## silver manganese tin selenide Ag2MnSnSe4 (I-42m)
HISS results
net moment: 0.62 μB per atom

## Be2SSe (P-4m2), at 8 GPa
HSE06 hybrid DFT results
volume: 14.4 Å³ per atom

## Rh2CuZn3 intermetallic (Cmmm)
SevenNet-l3i5 (machine-learned potential) results
energy of formation: -0.35 eV per atom

## MgSc3Cu2 intermetallic (P4/mmm)
HSE06 hybrid DFT results
energy of formation: -0.21 eV per atom

## TlMgRhI6 (P312)
HSE06 hybrid DFT results
density: 5.123 g/cm³
mean distance to the nearest neighbour: 2.800 Å
lattice constant a: 7.269 Å
lattice constant c: 7.741 Å
mean distance from the Mg site to its 6 nearest neighbours: 2.900 Å

## yttrium gallium nitride Y4GaN5 (Immm)
DFT (PBEsol) results
hole mass (harmonic mean over directions): 0.421 m_e
shear modulus (Hill average): 84.56 GPa
Young's modulus (Hill average): 217.7 GPa
Poisson's ratio (Hill average): 0.287
longitudinal speed of sound in a polycrystal: 6.814 km/s

## lithium hydride LiH (R3m), -4.5% biaxial strain in the (0001) plane
r2SCAN meta-GGA results
static permittivity: 11.0
experiment: unstrained LiH (Fm-3m): static permittivity = 13.2 (298 K, lithium-6 isotope)

## tin tungsten molybdenum selenide Sn2WMoSe8 (P3m1), on the lattice of Sn2WMoS8
HSE06 hybrid DFT results
theoretical band gap: 0.00 eV

## LiSO3F (C2/m)
r2SCAN meta-GGA results
remark: doubtful: it includes the strain energy of another functional's geometry
energy of formation: -1.97 eV per atom

## manganese iridium germanide Mn2IrGe (P4/mmm)
HSE03 results
remark: without LO-TO splitting
top optical phonon: 275 cm⁻¹

## CaMg2Sb2 (P-3m1), at 6 GPa
PET-OMAD-S (machine-learned potential) results
elastic constant C44: 40.91 GPa
Poisson's ratio (Hill average): 0.278
longitudinal speed of sound in a polycrystal: 4.912 km/s
transverse speed of sound in a polycrystal: 2.722 km/s
elastic Debye temperature: 310.3 K
experiment: CaMg2Sb2 (P-3m1) at ambient pressure: longitudinal speed of sound = 4.33 km/s (polycrystal), transverse speed of sound = 2.716 km/s (polycrystal)

## CdZn2SSe2 (Imm2)
r2SCAN meta-GGA results
mean lattice thermal conductivity at 300 K: 9.146 W/(m K)
mean lattice thermal conductivity at 300 K with a single isotope of each element: 9.449 W/(m K)

## Ti3STe5 (P3m1)
HSE06 hybrid DFT results
density of states within about 0.2 eV of the Fermi level: 0.272 states/eV per atom

## TiAuGa2 intermetallic (P4/mmm)
DFT (PBEsol) results
density of states within about 0.2 eV of the Fermi level: 0.467 states/eV per atom
mean Fermi velocity: 5.009 10⁵ m/s
shear modulus (Hill average): 53.66 GPa
Young's modulus (Hill average): 142.0 GPa
elastic constant C11: 191.9 GPa
elastic constant C12: 113.3 GPa

## TaWGeSi3 (P4mm), +0.8% biaxial strain in the (100) plane
r²SCAN-L results
density of states within about 0.2 eV of the Fermi level: 0.232 states/eV per atom

## sodium calcium lanthanum bromide NaCaLaBr6 (P3), -0.75% biaxial strain in the (11-20) plane
SCAN0 results
theoretical band gap: 6.04 eV

## indium oxide In2O3 (Pnma)
r²SCAN+D3(BJ)-ATM results
remark: doubtful
mean electronic relative permittivity: 5.473
long-wavelength refractive index (mean over directions): 2.340
experiment: In2O3 (Ia-3): electronic permittivity = 3.95; In2O3 (cubic, Tl2O3 type, Ia-3): refractive index = 2.08 (at 589.3 nm)

## Gd6TeO12 (R-3)
PBEsol+U results
largest spin moment on one atom: 6.845 μB

## Ta4NbV2 (Cmmm)
WC results
density of states within about 0.4 eV of the Fermi level: 1.022 states/eV per atom

## potassium silver zirconium selenide KAg3ZrSe4 (P-43m), +1.6% uniaxial strain along [110]
DFT (PBEsol) results
volume: 28.9 Å³ per atom

## CaInAlCl2F4 (C2)
r2SCAN meta-GGA results
hole mass (harmonic mean over directions): 1.143 m_e
highest zone-centre vibration of the computed cell: 622.8 cm⁻¹
energy of mixing from CaInAlF6 and CaInAlCl6 in the P312 structure: -28.99 meV/atom

## tetragonal PbTiO3 (P4mm), +1.5% uniaxial strain along [110]
DFT (PBEsol) results
volume: 12.6 Å³ per atom
experiment: unstrained PbTiO3 (P4mm): volume = 12.68 Å³/atom (298 K, diffraction)

## 9R-BaRuO3 (R-3m), -2.4% uniaxial strain along [11-20]
r2SCAN meta-GGA results
remark: without LO-TO splitting
top optical phonon: 657 cm⁻¹
experiment: unstrained BaRuO3 (9-layer polytype, R-3m): highest zone-centre phonon = 625 cm⁻¹ (single crystal, 300 K, Raman scattering)

## WPtNi2 intermetallic (I-4m2)
DFT (PBEsol) results
energy of formation: -0.22 eV per atom

## AlB2N3 (Imm2)
DFT (PBEsol) results
theoretical band gap: 2.88 eV

## As2O2Se (I4/mmm)
DFT (PBEsol) results
lowest optical phonon at the zone centre (negative if imaginary): -185.1 cm⁻¹

## ZnAl4Sb4S (R3m)
DFT (PBEsol) results
hole mass (harmonic mean over directions): 0.185 m_e

## Cd2Si2P3As (C2)
DFT (PBEsol) results
volume: 21.5 Å³ per atom

## CaSeO4 (I41/amd)
r2SCAN meta-GGA results
energy of formation: -1.82 eV per atom
experiment: CaSeO4 (phase not stated): formation enthalpy = -1.9171 eV/atom (298 K)

## magnesium molybdenum oxide MgMoO4 (P21/c)
DFT (PBEsol) results
elastic Debye temperature: 218.7 K

## gallium aluminum antimonide Ga2AlSb3 (C2221)
DFT (PBEsol) results
volume: 28.8 Å³ per atom

## rutile VO2, at 5 GPa
HSE06 hybrid DFT results
lowest optical phonon at the zone centre (negative if imaginary): -185.8 cm⁻¹